## (110) Y₂CuGa surface (No. 123), 7.3 Å thick film
HSE06 results
vacuum work function: 3.39 eV

## Pt2AuTe3 (P-3m1), (0001) surface, 15.3 Å film
r2SCAN+SOC results
vacuum work function: 4.88 eV

## (110) Sc₄Zr₅ surface (No. 139), 13.5 Å thick film
r2SCAN results
vacuum work function: 3.11 eV

## (001) Sr₂Bi₃ surface (No. 52), 9.9 Å thick film
HSEsol results
vacuum work function: 3.21 eV

## (110) Y₂PdGa surface (No. 123), 9.9 Å thick film
N12 results
vacuum work function: 3.12 eV

## MgRuNiAl (F-43m), (110) surface, 12.6 Å film
r2SCAN+rVV10 results
vacuum work function: 4.45 eV

## Ba2PoMnO6 (Fm-3m), (110) surface, 8.7 Å film
r2SCAN+rVV10 results
remark: not the ground state
vacuum work function: 4.34 eV

## (110) MnP-type iridium monosilicide surface (No. 62), 8.4 Å thick film
r2SCAN results
vacuum work function: 4.91 eV
measured: IrSi (Pnma): work function = 5.08 eV (photoemission in UHV)

## (101̄0) Sr₂PtSn₆ surface (No. 164), 11.6 Å thick film
HSE06 results
vacuum work function: 3.17 eV

## (100) D022 TaNi₃ surface (No. 139), 5.4 Å thick film
PBEsol results
vacuum work function: 4.62 eV

## Co₃Pd, thin (0001)-oriented layer, thickness: approx. 8 Å
TM results
vacuum work function: 5.00 eV

## (110) V₅W₄Ru surface (No. 123), 8.6 Å thick film
PBEsol results
vacuum work function: 4.83 eV